{"compound": "Mn2Fe2AlB4", "space_group": "Immm", "method": "DFT-PBEsol", "B0 [GPa]": 248}
{"compound": "Sc3GaO4", "space_group": "P4/mmm", "method": "DFT-r2SCAN", "calculated band gap Eg [eV]": 0.00}
{"compound": "Ti3O5", "space_group": "Cmcm", "method": "DFT-HSE06", "calculated Eg (direct) [eV]": 1.53, "ρ_calc [g/cm^3]": 4.02, "energy above the convex hull of competing phases [meV atom⁻¹]": 16, "experiment": "Ti3O5 (C2/m): band gap = 0.14 eV, density = 4.24 g/cm³ (298 K)"}
{"compound": "La2MnCd2P4", "space_group": "P2_1/m", "method": "DFT-r2SCAN", "shear modulus μ [GPa]": 34, "E-modulus [GPa]": 88}
{"compound": "Ru2VO7", "space_group": "P21/c", "method": "r2SCAN+rVV10", "ρ_calc [g/cm^3]": 5.63, "energy above the convex hull of competing phases [meV atom⁻¹]": 48, "atomisation energy per atom [eV/atom]": 5.40}
{"compound": "CdZnSn2Sb4", "space_group": "Pc", "method": "r2SCAN+rVV10", "V/N [Å3/atom]": 32.7}
{"compound": "GdTe2", "space_group": "P4/nmm", "method": "DFT-HSE06", "calculated band gap Eg [eV]": 0.00}
{"compound": "Li2CrNbV2O8", "space_group": "C2/c", "method": "DFT-r2SCAN", "E_f [eV/atom]": -2.61}
{"compound": "LaYGa2O6", "space_group": "I-4", "method": "DFT-r2SCAN", "ρ_calc [g/cm^3]": 5.91, "energy above the convex hull of competing phases [meV atom⁻¹]": 14, "atomisation energy per atom [eV/atom]": 6.07}
{"compound": "Zr6Pb3C2O", "space_group": "P6_3/mcm", "method": "DFT-r2SCAN", "B0 [GPa]": 126}
{"compound": "FeNbTe", "space_group": "F-43m", "method": "DFT-r2SCAN", "maximum local magnetic moment [μ_B]": 0.87, "saturation magnetic polarisation Js [T]": 0.17, "magnitude of the spin polarization at the Fermi level [%]": 70, "energy change from FM to the most stable non-FM ordering [meV per magnetic atom]": 26}
{"compound": "Li2VO2", "space_group": "P-3m1", "method": "r2SCAN+U", "B0 [GPa]": 123}
{"compound": "Cs2Cm2O5", "space_group": "P-1", "method": "DFT-r2SCAN", "E_f [eV/atom]": -2.44}
{"compound": "Fe11O16", "space_group": "Cc", "method": "r2SCAN+U", "E_f [eV/atom]": -1.63}
{"compound": "BaMn3FeF11", "space_group": "P6_3", "method": "PBE0", "calculated band gap Eg [eV]": 3.50}
{"compound": "NaLi4Sc6Cr3O6(CO3)10", "space_group": "P1", "method": "DFT-HSE06", "calculated band gap Eg [eV]": 4.37}